{"formula": "MoP (molybdenum monophosphide)", "sg": "P-6m2, no. 187", "case": "under biaxial strain of -1.5% in the (0001) plane", "xc": "DFT (PBE)", "volume [Å³ per atom]": 14.2, "measured": "unstrained MoP (P-6m2): volume 14.35 Å³/atom (diffraction)"}
{"formula": "GeSiO4", "sg": "Fmmm, no. 69", "xc": "DFT (PBEsol)", "volume [Å³ per atom]": 19.5}
{"formula": "wurtzite cadmium monosulfide", "case": "under biaxial strain of -0.8% in the (0001) plane", "xc": "SevenNet-0 (machine-learned potential)", "volume [Å³ per atom]": 26.0, "measured": "unstrained CdS (P63mc): volume 25.12 Å³/atom (diffraction)"}
{"formula": "B4NAsSb2", "sg": "R3m", "xc": "rev-vdW-DF2", "volume [Å³ per atom]": 14.6}
{"formula": "ZrW2Mo", "sg": "P2/m, no. 10", "case": "10 GPa", "xc": "DFT (PBE)", "volume [Å³ per atom]": 16.4}
{"formula": "In4AsSb3", "sg": "P-43m, no. 215", "xc": "PBE+D3(BJ)", "volume [Å³ per atom]": 33.4}
{"formula": "Mn2GaAlPb2", "sg": "P4mm, no. 99", "xc": "MACE-MPA-0 (machine-learned potential)", "volume [Å³ per atom]": 20.0}
{"formula": "Mg5S2Se2Te", "sg": "I-4m2, no. 119", "xc": "PET-OMAD-S+D3(BJ) (machine-learned potential)", "volume [Å³ per atom]": 25.0}